Simulation summary

| Crystal | Symmetry | Case | Functional | Remark | Result | experimental value |
|---|---|---|---|---|---|---|
| Ni2Cu3Al3 | C2/m | - | r2SCAN | - | formation energy -0.3 eV/atom | - |
| CaBe2Ge2-type LaNi2As2 | - | - | PBE | - | density of states within about 0.2 eV of the Fermi level 0.439 states/eV per atom | - |
| ordered AlP0.75As0.25 | No. 160 | -1% uniaxial strain along [1-100] | GFN1-xTB (tight binding) | - | volume 21 Å³/atom | - |
| WC-type tungsten mononitride | - | -0.75% biaxial strain in the (0001) plane | PET-OMAD-S (machine-learned potential) | without LO-TO splitting | highest zone-center phonon frequency 472 cm-1 | - |
| cesium tetrachloromercurate | No. 4 | - | HSE06@PBE | - | theoretical band gap 4.3 eV | - |
| K2NiF4-type Sr2MoO4 | - | - | LAK | - | density of states within about 0.2 eV of the Fermi level 0.326 states/eV per atom | - |
| 2H-barium cobaltite | - | - | r2SCAN | - | density of states within about 0.2 eV of the Fermi level 0.435 states/eV per atom; spin polarisation near the Fermi level -100 %; largest spin moment on one atom 0.819 μB | ordered moment = 0.53 μB (hexagonal, chains of face-sharing CoO6 octahedra, for Co, neutron powder diffraction) |
| ordered In0.5Al0.5BN2 | No. 156 | - | HSE06@PBE | - | theoretical smallest direct gap 1.800 eV | - |